{"formula": "YSiO", "sg": "R-3m", "xc": "hybrid DFT (HSE06)", "calculated lowest direct bandgap [eV]": 1.557, "hole effective mass mh* harmonically averaged over directions [mₑ]": 0.777, "median optical transition energy [eV]": 4.532}
{"formula": "ScTi2AsO6", "sg": "R3", "xc": "DFT (r2SCAN)", "mean density of states in a window of roughly ±0.2 eV centred on EF [states/eV per atom]": 0.387, "spin polarization near the Fermi level [%]": 99.85, "largest atomic spin magnetic moment [μ_B]": 1.121}
{"formula": "NbMn2O6", "sg": "C2/m", "xc": "rVV10", "density [g/cc]": 4.776, "average nearest-neighbour interatomic distance [Å]": 1.950, "lattice parameter a [Å]": 10.44, "b lattice parameter [Å]": 3.019, "lattice parameter c [Å]": 6.716, "lattice angle β of the conventional cell [deg]": 100.9}
{"formula": "KVCl6", "sg": "F-43m", "xc": "RS-DDH", "calculated lowest direct bandgap [eV]": 2.770}
{"formula": "SiO2", "sg": "P21", "case": "+3% shear strain between [100] and [010]", "xc": "DFT (LDA)", "calculated lowest direct bandgap [eV]": 5.838, "expt.": "unstrained SiO2 (P42/mnm): optical gap 8.75 eV (single crystal, 290 K, optical absorption threshold)"}
{"formula": "TaRh2Al", "sg": "P4/mmm", "case": "-3% strain along [110], no Poisson relaxation", "xc": "BEEF-vdW", "mean density of states in a window of roughly ±0.2 eV centred on EF [states/eV per atom]": 0.505, "mean magnitude of the group velocity on the Fermi surface [10⁵ m/s]": 5.936, "E(ε) − E(0) [meV/atom]": 14.67, "longitudinal stress in uniaxial tension (+) or compression (−) [GPa]": -10.56}
{"formula": "BaPdO3", "sg": "P63mc", "xc": "hybrid DFT (HSE06)", "remark": "doubtful", "hole effective mass mh* harmonically averaged over directions [mₑ]": 3.349}
{"formula": "MnFe3Co2Ni2", "sg": "Amm2", "xc": "MACE-MPA-0 (machine-learned potential)", "compression modulus [GPa]": 135}
{"formula": "SnHgSe2", "sg": "I-42d", "xc": "hybrid DFT (HSE06)", "effective mass of electrons [mₑ]": 0.42}
{"formula": "AuBSe2", "sg": "I-42d", "xc": "MVS", "calculated lowest direct bandgap [eV]": 1.953}
{"formula": "Sr2Pd2Ag", "sg": "Immm", "xc": "PET-OMAD-S (machine-learned potential)", "compression modulus [GPa]": 59}
{"formula": "La2Y3PdPt", "sg": "P-1", "case": "+1.5% biaxial strain in the (001) plane", "xc": "DFT (r2SCAN)", "lattice parameter a [Å]": 6.750, "b lattice parameter [Å]": 7.653, "lattice parameter c [Å]": 8.650, "density [g/cc]": 6.939, "average nearest-neighbour interatomic distance [Å]": 2.940, "shortest Y–neighbor distance in the first coordination shell [Å]": 2.861}